Simulation summary

VTcCl6 (P312) (transition: Néel) was studied in r2SCAN linear response, Monte Carlo, where its Néel temperature by linear response equals 123 K.
Ag2NiF8 (P-1) was studied in r2SCAN+U, where its volume equals 13.4 Å³ per atom.
Zr8Ti (P-62m) was studied in r2SCAN, where its magnetic moment equals 0.00 μB per atom.
ReTcBr8 (P2) was studied in r2SCAN+rVV10, where its density equals 5.42 g/cm³, its energy above competing phases equals 9 meV/atom and its cohesive energy equals 3.12 eV/atom.
Within r2SCAN, YFe2Co3 (Cmmm) is found to have a volume of 14.3 Å³ per atom.
Within r2SCAN, MnTc2O8 (C2/c) is found to have a volume of 15.3 Å³ per atom.
Ti3ZnC (Pm-3m) was studied in r2SCAN, where its formation energy equals -0.56 eV per atom.
Within PBE, ScNi2P (Pnma) is found to have a volume of 13.2 Å³ per atom.
Be3ReN4 (I-42m) was studied in r2SCAN, where its volume equals 8.9 Å³ per atom.
CoPSe (Pca2_1) was studied in r2SCAN+rVV10, where its calculated band gap equals 1.07 eV.
As measured, TaTe2 (monoclinic, C2/m) has a density of 9.4 g/cm³ (298 K). TaTe2 (Pmma) (no spin) was studied in r2SCAN+rVV10, where its density equals 8.92 g/cm³ and its states at Fermi level equals 0.688 per eV per atom.
Within HSE06+D3, HfGeS3 (P2_1/m) is found to have a volume of 21.1 Å³ per atom.
Within r2SCAN, LiNbF6 (R-3) is found to have a calculated least direct gap of 6.17 eV.
Cs4Fe2O3Te2 (P-3m1) was studied in r2SCAN+rVV10, where its density equals 4.73 g/cm³, its energy above competing phases equals 46 meV/atom and its cohesive energy equals 3.85 eV/atom.
Ag2WS4 (I-42m) was studied in r2SCANh, where its formation energy equals -0.39 eV per atom.
Within r2SCAN+rVV10, Rb2AgI (R-3m) is found to have a volume of 47.2 Å³ per atom.
Within r2SCAN, GdNb3Mo2H4 (P4/mmm) is found to have a formation energy of -0.30 eV per atom.
Li2MgPd (Fm-3m) was studied in PBE, where its magnetic moment equals 0.00 μB per atom.
Experimentally, ScFe2 (Fd-3m) has a volume of 14.53 Å³/atom (diffraction). ScFe2 (Fd-3m) was studied in r2SCAN, where its volume equals 14.5 Å³ per atom.
Within PBE, Ca2NdPbN (P4/mmm) (remark: 4f levels left out) is found to have a calculated band gap of 0.00 eV.
Within r2SCAN, beta-ReCl4 (P2/c) is found to have a magnetic moment of 0.00 μB per atom.
Within r2SCAN, HfFe (Pm-3m) is found to have a density of 12.66 g/cm³, an energy above competing phases of 61 meV/atom, a cohesive energy of 5.64 eV/atom and a states at Fermi level of 0.34 per eV per atom.
CrV2O6 (Pc) was studied in r2SCAN+U, where its density equals 4.64 g/cm³ and its energy above competing phases equals 28 meV/atom.
RbTiSe2 (C2/c) was studied in r2SCAN, where its formation energy equals -1.44 eV per atom.